Calculated properties

As measured, Pt3Fe (Pm-3m) has a volume of 14.42 Å³/atom (diffraction).
Task: estimate the EAM (force field) result for L12 Pt3Fe in Pm-3m (remark: not the ground state).
Answer: volume 14 Å³ per atom

Q: What does PBE+D3(BJ) give for ordered GaTe0.25Se0.75 in P3m1 (uniaxial [1-100] strain of -0.75%)?
A: The volume is 26 Å³ per atom.

Q: What does DFT (PBEsol) give for FeCoNi in P3m1 (-3% uniaxial strain along [0001])?
A: The volume is 10 Å³ per atom.

Task: estimate the MACE-MPA-0 (machine-learned potential) result for Bi2RuFeO6 in R3 (+1% biaxial strain in the (0001) plane).
Answer: volume 13 Å³ per atom

Task: estimate the r2SCAN meta-GGA result for HfTiV4H8 in I-4 (at p = 4 GPa).
Answer: volume 8 Å³ per atom

Q: What does DFT (PBE) give for ordered Ge0.75Si1.25C in Pm (-1.6% equibiaxial strain in (100))?
A: The volume is 14 Å³ per atom.

Experimentally, CuO (C2/c) at ambient pressure has a volume of 10.13 Å³/atom (diffraction).
Q: What does SevenNet-l3i5 (machine-learned potential) give for copper monoxide in P6_3/mmc (at p = 2.5 GPa) (remark: doubtful: it relaxed to a cell whose proportions differ from the given one's by over 8%)?
A: The volume is 13 Å³ per atom.

Task: estimate the DFT (PBE) result for lead zirconate titanate 50/50 in P4mm (-1.5% equibiaxial strain in (001)).
Answer: volume 15 Å³ per atom

Q: What does EAM (force field) give for L12 PtAu3 in Pm-3m (uniaxial [111] strain of -0.5%)?
A: The volume is 17 Å³ per atom.

Q: What does Tersoff (force field) give for ordered Ge0.75Si0.25 in P3m1 (-0.75% equibiaxial strain in (0001))?
A: The volume is 22 Å³ per atom.

Measurements on Mn2O3 (Ia-3) find a volume of 10.45 Å³/atom (diffraction).
Q: What does DFT (PBEsol) give for bixbyite manganic oxide in Ia-3?
A: The volume is 10 Å³ per atom.

Q: What does DFT-LDA give for PbCd3Se4 in Cm?
A: The volume is 27 Å³ per atom.

Q: What does DFT-LDA give for ZrTa2Mo in P2/m (at p = 10 GPa)?
A: The volume is 17 Å³ per atom.

Q: What does DFT (PBE) give for InAgSi2O6 in I-42m (at 8 GPa)?
A: The volume is 9 Å³ per atom.

Task: estimate the DFT (PBEsol) result for InAlO3 in R3m (-2% equibiaxial strain in (11-20)).
Answer: volume 11 Å³ per atom

Q: What does PET-MAD-S 1.6 (machine-learned potential) give for double perovskite caesium silver indium bromide (at p = 4.5 GPa)?
A: The volume is 30 Å³ per atom.

Experiment gives KF (Fm-3m) a volume of 19.11 Å³/atom (diffraction).
Q: What does DFT-LDA give for rock salt potassium fluoride?
A: The volume is 17 Å³ per atom.

Task: estimate the SevenNet-l3i5 (machine-learned potential) result for AsTaO4 in Pmn2_1.
Answer: volume 13 Å³ per atom

Task: estimate the PET-OMat-S (machine-learned potential) result for In3Al2P3As2 in Cm.
Answer: volume 25 Å³ per atom

Q: What does PBE+D3(BJ) give for ordered WSe1.25Te0.75 in P3m1 (-3.6% equibiaxial strain in (0001))?
A: The volume is 20 Å³ per atom.

Task: estimate the PBE+D3(BJ) result for BiSb3Te6 in R3m (uniaxial [1-100] strain of -2.4%).
Answer: volume 32 Å³ per atom

Q: What does PET-OMat-S (machine-learned potential) give for CoRuAl2 in P4/mmm?
A: The volume is 13 Å³ per atom.

Task: estimate the DFT (PBEsol) result for ordered Zr0.25Ti0.75O2 in P-4m2 (uniaxial [110] strain of +0.75%).
Answer: volume 12 Å³ per atom

Q: What does DFT (PBEsol) give for Ag4TeO5 in P-1 (+2% equibiaxial strain in (010))?
A: The volume is 14 Å³ per atom.